Computed values

* RhAg₃Zn₄ in P4/mmm: HSE06 density of electronic states g(E) within roughly 0.2 eV on either side of the Fermi level 0.215 states/eV per atom
* W2IrRh in Cmmm: rSCAN (remark: doubtful: it includes the strain energy of another functional's geometry) E_form -0.22 eV per atom
* ZrMo2N in P4/nmm: PBEsol incompressibility 262 GPa
* MgYAlSi₂ in P3m1: PBEsol density of electronic states g(E) within roughly 0.2 eV on either side of the Fermi level 0.194 states/eV per atom, Voigt–Reuss–Hill shear modulus 48.51 GPa, Young's modulus (Voigt–Reuss–Hill average) 119.4 GPa, second-order elastic constant C11 140.2 GPa, second-order elastic constant C12 48.39 GPa, second-order elastic constant C13 42.34 GPa
* Zn₂SnSe₄ in P-42m: PBEsol+U hole effective mass (harmonic mean over directions) 0.185 m0
* Sr₃Al₂O₆ in I4/mmm, external pressure of 6 GPa: BLYP mean atomic volume 13.0 Å³/atom
* Tl₂SBr₅Cl in I4mm: LC-ωPBE (remark: doubtful: the cell and its end members may not have kept one structure) ΔH_mix relative to Tl₂SCl₆ (Fm-3m) and Tl₂SBr₆ (Fm-3m) 2.002 meV atom⁻¹
* TiBiS₂ in P-6m2, using the TiBiSe₂ cell parameters: LDA (VWN) density of electronic states g(E) within roughly 0.2 eV on either side of the Fermi level 0.679 states/eV per atom, Fermi velocity averaged over the Fermi surface 3.974 10⁵ m/s, spin polarization P close to the Fermi level -0.31 %, largest local magnetic moment (spin contribution) 0.463 μ_B
* Cu₂B₂S₃Se in C2, (001) in-plane biaxial strain of +1%: PBEsol low-frequency dielectric constant 10.1
* ferroelectric LiNbO₃ in R3c, (11-20) in-plane biaxial strain of +1%, no out-of-plane cell relaxation: HSE06 theoretical energy band gap 5.11 eV [observed: unstrained LiNbO3 (R3c): band gap = 3.95 eV (optical absorption)]
* HgZnS2 in Pmn21: r2SCAN+SOC mean atomic volume 22.4 Å³/atom
* Re₂MoS₃Se₂Te in Cm: r2SCAN+D3(BJ) (remark: doubtful: the cell and its end members may not have kept one structure) ΔH_mix relative to Mo₃S₃Se₂Te (Cm) and Re₃S₃Se₂Te (Cm) -8.069 meV atom⁻¹
* ordered Sn₀.₅Si₀.₅O₂ in Cmmm: PBEsol (remark: without LO-TO splitting) highest optical phonon frequency at Γ 828 cm-1
* InGa₂PBi₂ in I-4m2: HSE06 mean atomic volume 29.6 Å³/atom
* ordered Mg₀.₅Hg₀.₅Te in I-42d, external pressure of 3 GPa: HSE06 min. optical phonon freq. at Γ (imag. as negative) 22.27 cm-1
* CuGePSe in R3m: SevenNet-0 (machine-learned potential) E_form -0.15 eV per atom